Computed values

compound & space group & system & experiment & theory & remark & result \\
\hline
carborundum & Pmma, orthorhombic & - & - & optB88-vdW & - & DOS within ~0.2 eV of E$_{F}$ 0.233 states/eV per atom; mean Fermi speed 7.175 10⁵ m/s \\
TiTaAl$_{4}$ & Amm2, orthorhombic & (010) in-plane biaxial strain of +2% & - & DFT-LDA & - & DOS within ~0.2 eV of E$_{F}$ 0.460 states/eV per atom \\
B2 BeNi & - & - & - & PW91 & - & DOS within ~0.2 eV of E$_{F}$ 0.466 states/eV per atom; mean Fermi speed 4.281 10⁵ m/s \\
Zr$_{2}$S$_{3}$Te & P3m1, trigonal & - & - & PBE+rVV10L & - & DOS within ~0.2 eV of E$_{F}$ 0.507 states/eV per atom \\
Pd5PbGa & R3m & - & - & GGA-PBEsol & - & DOS within ~0.2 eV of E$_{F}$ 0.514 states/eV per atom \\
PbSi$_{2}$CGe$_{2}$ & P3m1, trigonal & (0001) in-plane biaxial strain of -0.8% & - & vdW-DF-C09 & - & DOS within ~0.2 eV of E$_{F}$ 0.265 states/eV per atom \\
Li4SnH4 & I4/m & on the lattice of Li4VH4 & - & revPBE & - & DOS within ~0.2 eV of E$_{F}$ 0.162 states/eV per atom \\
KMnP & P4/nmm & - & ordered moment = 3.96 μB (powder, for Mn, 12 K, neutron diffraction) & GGA-PBE & not the ground state & DOS within ~0.2 eV of E$_{F}$ 0.745 states/eV per atom; spin polarization near E$_{F}$ -45.39 %; maximum spin magnetic moment on a single atom 1.756 μ_B \\